Computed values

DFT (PBEsol) run on In2AsP (P-4m2), -2.4% biaxial strain in the (001) plane finished: volume per atom = 26 Å³/atom
DFT-LDA run on WNi (R-3m) finished: calculated bandgap energy = 0.0 eV
HSE06@PBE run on ZnAl2Se4 (Fd-3m) finished: calculated Eg^dir = 2.364 eV; vs experiment: ZnAl2Se4 (I-4): band gap 3.52 eV (13 K, optical energy gap)
DFT (PBE) run on GeSi2O6 (C2, No. 5), -1.6% uniaxial strain parallel to [001] finished: calculated Eg^dir = 4.763 eV
DFT (PBE) run on Ag5In3Sn4 (Pmm2) finished: volume per atom = 23 Å³/atom
DFT (PBE) run on Ti3C2Si (P63/mmc), +1.6% biaxial strain in the (0001) plane finished: average DOS within approximately ±0.4 eV of the Fermi level = 0.318 states/eV per atom, strain energy per atom = 6.401 meV atom⁻¹, half-trace of the in-plane stress tensor (compression negative) = 6.015 GPa
rigid-ion Morse (force field) run on ZrTiO4 (zirconium titanate) (Cmmm, No. 65), [100], [010] shear strain component = +1.5% finished: strain energy per atom = 0.539 meV atom⁻¹, σ_shear = 0.991 GPa
DFT (PBE) run on SbAl (I4_1/amd, No. 141), lattice fixed to that of TiAl finished: ab-plane ρ × λ = 6.071 10⁻¹⁶ Ω m², c-axis resistivity–mean free path product = 4.268 10⁻¹⁶ Ω m²
r2SCAN meta-GGA run on Th3Al2 (P4/mbm), -1.5% biaxial strain in the (001) plane finished: strain component in the direction normal to (001) = 2.212 %
r2SCAN meta-GGA run on Ga3AsP2O12 (C2, No. 5), -0.8% biaxial strain parallel to (001) (remark: doubtful) finished: harmonic mean of the directional hole effective masses = 3.433 m0
r2SCAN+rVV10 run on In2GaAsSb2 (P3m1), at 6 GPa finished: lowest zone-centre optic mode frequency (negative when imaginary) = 19.67 cm⁻¹
DFT (PBE) run on beta-copper(I) chloride, +1.6% uniaxial strain parallel to [1-100] finished: calculated bandgap energy = 0.6 eV; vs experiment: unstrained CuCl (F-43m): band gap 3.4 eV